{"compound": "GeTiO4", "space_group": "Cc", "system": "(100) plane strained biaxially by +2%", "method": "r2SCAN+D3(BJ)-ATM+SOC", "remark": "doubtful: the cells may differ in a second way, such as a distortion that only some of them made, so their differences needn't come from the stated change", "volume [Å³/atom]": 19.5}
{"compound": "HfTiVSi6", "space_group": "Cm", "method": "vdW-DF", "volume [Å³/atom]": 15.2}
{"compound": "Zn2Ge2P2SbAs", "space_group": "P1", "method": "r²SCAN", "remark": "without LO-TO splitting", "maximum zone-center phonon frequency (no LO-TO splitting) [cm⁻¹]": 364}
{"compound": "BaSr7Pb16", "space_group": "Pm", "method": "GGA-PBEsol", "density of states N(E) averaged over approximately E_F ± 0.4 eV [states/eV per atom]": 0.451}
{"compound": "RhZnSn", "space_group": "F-43m", "method": "HSE", "elastic tensor component C44 [GPa]": 28.41, "ν_H": 0.400, "polycrystalline longitudinal sound velocity [km/s]": 4.262, "v_t (polycrystal) [km/s]": 1.744, "Debye temperature (elastic) [K]": 221.3}
{"compound": "InAl3P3Sb", "space_group": "P3m1", "method": "HSE", "compression modulus [GPa]": 74}
{"compound": "La2Ga2TeSe3", "space_group": "Pm", "method": "GGA-PBEsol", "remark": "doubtful: the gap is so narrow that the bands may be inverted", "hole eff. mass (directional harmonic avg.) [m_0]": 0.282}
{"compound": "Ta2CrIr", "space_group": "P4/mmm", "system": "at 16 gigapascals", "method": "r²SCAN", "density of states N(E) averaged over approximately E_F ± 0.2 eV [states/eV per atom]": 0.586, "mean Fermi velocity ⟨v_F⟩ [10⁵ m/s]": 4.186}
{"compound": "ZrPtCoAl", "space_group": "F-43m", "method": "rev-vdW-DF2", "remark": "not the ground state", "enthalpy of formation [eV atom⁻¹]": -0.74}
{"compound": "Li2HgSiSe4", "space_group": "I-42m", "method": "GGA-PBEsol", "compression modulus [GPa]": 38}
{"compound": "ScGeTe3", "space_group": "P-31m", "system": "on the lattice of ScSiTe3", "method": "PET-OMat-S+D3(BJ) (machine-learned potential)", "remark": "without LO-TO splitting", "maximum zone-center phonon frequency (no LO-TO splitting) [cm⁻¹]": 292}
{"compound": "tetragonal perovskite strontium hafnium oxide", "method": "rMS-RPBEl", "calculated E_g (direct) [eV]": 4.314, "measured": "SrHfO3 (Pnma): band gap = 6.1 eV (film, spectroscopic ellipsometry)"}
{"compound": "Hf2CrN", "space_group": "P63/mmc", "method": "r2SCAN+SOC", "remark": "not the ground state", "net magnetization [μ_B/atom]": 0.62}
{"compound": "LuScIn4S8", "space_group": "C2/m", "system": "-2% biaxial strain in the (010) plane", "method": "r2SCAN+SOC", "volume [Å³/atom]": 23.5}
{"compound": "SnGe12Si3", "space_group": "P3m1", "system": "(0001) plane strained biaxially by +1.5%", "method": "GFN1-xTB (tight binding)", "strain energy per atom [meV/atom]": 4.373, "mean in-plane stress σ_∥ (positive = tensile) [GPa]": 1.901}
{"compound": "Ba2Sr2Ti2Te7Se", "space_group": "P1", "system": "at 2 GPa", "method": "GGA-PBEsol", "a [Å]": 7.098, "length of lattice vector b [Å]": 7.106, "unit cell dimension c [Å]": 9.387, "theoretical density [g/cm^3]": 5.623, "avg. NN distance r_NN [Å]": 2.734, "shortest Te–neighbor distance in the first coordination shell [Å]": 2.549}